SnWO5 [Pm], at 16 GPa by GW (G0W0 from PBE) -> calculated min. direct gap 2.125 eV
Mg2TeS [Cm] by B3LYP -> calculated min. direct gap 3.914 eV
Mg2ZnHgSTe3 [Pmm2] by HSE06@PBE -> calculated min. direct gap 1.411 eV
hexagonal CdSe, -1.6% (0001) biaxial strain by HSE06@PBE -> calculated min. direct gap 1.418 eV [lab value: unstrained CdSe (P63mc): band gap = 1.8 eV (295 K)]
Hf3Si3N8 [R3] by HSE06@PBE -> calculated min. direct gap 4.084 eV
Cs2Sn2Cl3Br3 [P-4m2] by LAK -> calculated min. direct gap 1.251 eV [lab value: CsSnCl1.5Br1.5 (alloy, Pm-3m): band gap = 2.26 eV (diffuse reflectance)]
Ge2SiN4 [Pm] by B3LYP -> calculated min. direct gap 5.138 eV
Sr4AlSbO8 [C2/m] by HSE06 -> calculated min. direct gap 4.338 eV